DFT results

alpha-SnO, (001) in-plane biaxial strain of -2%
functional: DFT (LDA)
calculated minimum direct band gap: 2.017 eV
expt.: unstrained SnO (P4/nmm): smallest direct gap 2.27 eV

Sn4SSe3 (Pm, #6), +2% uniaxial deformation along [001], cell otherwise fixed
functional: rev-vdW-DF2
calculated minimum direct band gap: 0.838 eV
expt.: unstrained Sn4SSe3 (alloy, Pnma): band gap 0.94 eV (300 K)

BaPbZr2O6 (Cm)
functional: HSE06@PBE
calculated minimum direct band gap: 5.379 eV

Sn2SbNbO6 (Amm2, #38), lattice parameters set to Pb2SbNbO6 values
functional: DFT-PBE
calculated minimum direct band gap: 1.758 eV

Ga3AlAs4 (gallium aluminum arsenide) (P-4m2, #115), ε_biax = +2% in the (001) plane, all other strains zero
functional: GW (G₀W₀@PBE)
calculated minimum direct band gap: 1.054 eV
expt.: Ga0.75Al0.25As (alloy, F-43m): band gap 1.81 eV (film, 300 K, direct, reflectivity)

Ga2AlPAs2 (P3m1, #156)
functional: DFT (LDA)
calculated minimum direct band gap: 0.936 eV

K2TaNbO6 (potassium tantalum niobium oxide) (P4mm, #99)
functional: DFT-r2SCAN
calculated minimum direct band gap: 2.306 eV

CaSrSn2O6 (calcium strontium tin oxide) (Pmm2, #25)
functional: PBE0+D3(BJ)
calculated minimum direct band gap: 4.193 eV